Computed values

When triclinic Li6Zn6V5SbO24 [P1, no. 1] is calculated with GGA-PBEsol, the bulk modulus B is 67 GPa. We ran r²SCAN on the (001) facet of tetragonal Ru3Si [P4/mmm, no. 123] and found that its work function φ is 4.66 eV. We ran G₀W₀@r2SCAN on Zn3SnO2F6 [P2/m] and found that its computed G₀W₀ quasiparticle band gap is 5.71 eV. When the (11-22) facet of trigonal Sc4TiGe3 [P-31m, no. 162] is calculated with r²SCAN, the work function φ is 3.69 eV. We ran r2SCAN+rVV10 on a neutral vacant Cd site (Va_Cd) in tetragonal ordered Hg0.25Cd0.75Te [I-42m, no. 121] and found that its ΔM_tot per vacancy is 0.00 μB. We ran r²SCAN on tetragonal HfGeTe [P4/nmm, no. 129] and found that its average volume per atom is 23.7 A^3/atom. Experiment gives HfGeTe (P4/nmm) a volume of 21.22 Å³/atom (diffraction). When a N atom occupying a C lattice site (N_C) in monoclinic Sr2C3 [C2/m, no. 12] is calculated with the study of a defect (r2SCAN+rVV10, against HSE06's band edges), the defect formation energy for a midgap Fermi level, minimized over the allowed atomic chemical potentials is 0.21 eV. When the (11-2) facet of monoclinic Y2C2Sb [C2/m, no. 12] is calculated with r2SCAN+rVV10, the work function φ is 3.64 eV. We ran RPBE on tetragonal Sc2Zr3N5 [I4/mmm, no. 139] (slab: large) and found that its Ead of H using RPBE is 0.01 eV. When the (112) facet of monoclinic Ca2BiSbO6 [P21/c, no. 14] is calculated with G₀W₀@r2SCAN, with the vacuum from r2SCAN, the IP (G0W0, most stable surface) is 6.37 eV and the EA (G0W0) is 2.32 eV. We ran r²SCAN on the (20-1) surface of CaY3CuAu3Si4 [C2/m] and found that its surface energy per unit area is 1.21 J/m2. When trigonal NaSc3Ti6Ta4NS25 [P3, no. 143] is calculated with r²SCAN, the average volume per atom is 23.2 A^3/atom.